With SevenNet-l3i5 (machine-learned potential), we obtain for triclinic Cu2CaGeS2Te2 (P1, no. 1) a bulk modulus K of 44 GPa.

Calculations on rock-salt SrO (Fm-3m) with optB88-vdW yield a mean atomic volume of 17.2 Å³/atom. Experimentally, it has a volume of 17.19 Å³/atom (298 K, diffraction).

Calculations on rhombohedral NbZn4 (R-3m, no. 166) with DFT-HSE06 yield a mean atomic volume of 15.7 Å³/atom.

Calculations on trigonal CaBiAsO6 (P312, no. 149) with DFT-r2SCAN yield an effective mass of electrons of 0.45 m_e.

With DFT-PBEsol, we obtain for cubic KVN2 (Fd-3m, no. 227) a mean atomic volume of 17.2 Å³/atom.

With DFT (LDA), we obtain for cubic MgIrRhAl (F-43m, no. 216) an electronic DOS in a window of about ±0.2 eV centered on the Fermi energy of 0.256 states/eV per atom and a mean magnitude of the group velocity on the Fermi surface of 9.619 10⁵ m/s.

Calculations on monoclinic C6At6 (P21/c, no. 14) with DFT (LDA) yield a computed electronic band gap of 0.61 eV.

With SevenNet-0 (machine-learned potential), we obtain for Mg2Hg3Zn2Se7 (R3m) a bulk modulus K of 45 GPa.

Calculations on Ba2Na3Se2Te2 (I4/mmm) with DFT-PBEsol yield an E_f of -1.07 eV/atom.

Calculations on trigonal Ga2Bi2Se5 (P-3m1, no. 164) with HSEsol yield a computed electronic band gap of 0.00 eV.

With rVV10, we obtain for triclinic C12H12N2S2 (P-1, no. 2) (at a pressure of 3 GPa) a harmonic mean of the directional hole effective masses of 1.526 m_e.

With BLYP, we obtain for HfTa3W4 (P4/mmm) (remark: doubtful: it includes the strain energy of another functional's geometry) an E_f of -0.02 eV/atom.

With r2SCAN+rVV10, we obtain for cubic Pd2CuSn (Fm-3m, no. 225) an electronic DOS in a window of about ±0.2 eV centered on the Fermi energy of 0.363 states/eV per atom and a mean magnitude of the group velocity on the Fermi surface of 9.722 10⁵ m/s.

With SOGGA, we obtain for orthorhombic MgV2S4 (Pnnm, no. 58) a mean atomic volume of 15.8 Å³/atom.

Calculations on rhombohedral As2O3 (R3m, no. 160) (under uniaxial strain of -3% in the [1-100] direction) with SCAN+rVV10 yield an effective mass of electrons of 1.18 m_e.

With DFT-HSE06, we obtain for Ni7Co (R-3m) (on the lattice of Mn7Co) (remark: doubtful: the cell isn't fully relaxed) a computed electronic band gap of 0.00 eV.

Calculations on monoclinic C6N4 (P21/c, no. 14) (at a pressure of 6 GPa) with HSE06+D3 yield a computed electronic band gap of 2.61 eV.

With TM, we obtain for monoclinic Hg6S2SeTe3 (C2/m, no. 12) (remark: doubtful: it includes the strain energy of another functional's geometry) an E_f of -0.03 eV/atom.

Calculations on orthorhombic BiNbO4 (Cmc21, no. 36) with DFT-PBEsol yield an E_f of -2.21 eV/atom.

With DFT-PBEsol, we obtain for tetragonal BaCdO2 (P4/mmm, no. 123) an electronic DOS in a window of about ±0.2 eV centered on the Fermi energy of 0.197 states/eV per atom, a mean magnitude of the group velocity on the Fermi surface of 2.818 10⁵ m/s, a G_Hill of 39.68 GPa, a Young's modulus E in the Hill approximation of 104.2 GPa, a c11 of 140.2 GPa and a c12 of 76.36 GPa.

With DD-r2SCANH, we obtain for rhombohedral RbTaF6 (R-3m, no. 166) a computed electronic band gap of 12.47 eV.

Calculations on monoclinic C20H8S2 (P21/c, no. 14) with SCC-DFTB+LJ (tight binding) yield a computed electronic band gap of 2.10 eV.

Calculations on rhombohedral SrGeCl6 (R-3m, no. 166) with SOGGA (remark: doubtful: it relaxed to a cell whose proportions differ from the given one's by over 8%) yield a c44 of 6.62 GPa.

With DFT (LDA), we obtain for VTe (Cmcm) (-1.2% uniaxial strain along [100]) a maximum spin magnetic moment on a single atom of 2.392 μ_B.

With HSEsol, we obtain for Na2LaReN4 (I-4) a computed electronic band gap of 2.66 eV.

Calculations on triclinic C6H10Cl4N4Pd (P-1, no. 2) with rVV10 yield a lowest q = 0 optical phonon frequency ν_opt (minus sign if imaginary) of 40.99 cm-1.

Calculations on orthorhombic La2Pt2Ag (Cmmm, no. 65) with DFT-PBEsol yield a mean atomic volume of 23.9 Å³/atom.

With DFT-r2SCAN, we obtain for hexagonal YPd2Al3 (P6/mmm, no. 191) (lattice fixed to that of UPd2Al3) a bulk modulus K of 117 GPa.

Calculations on monoclinic ordered Mg0.5Hg0.5S (C2/c, no. 15) with DFT-r2SCAN yield an E_f of -0.90 eV/atom.

With HSEsol, we obtain for monoclinic K3Ag2AuAs2 (C2/m, no. 12) a computed electronic band gap of 1.47 eV.

Calculations on C16H8N2 (P-1) with EV93 (remark: doubtful) yield a harmonic mean of the directional hole effective masses of 3.892 m_e.

Calculations on CdCoO2 (P4/mmm) with DFT-r2SCAN yield an electronic DOS in a window of about ±0.2 eV centered on the Fermi energy of 0.219 states/eV per atom, a mean magnitude of the group velocity on the Fermi surface of 1.982 10⁵ m/s, a DOS spin polarization near EF of -90.01 %, a G_Hill of 61.21 GPa, a Young's modulus E in the Hill approximation of 163.2 GPa and a c11 of 281.3 GPa.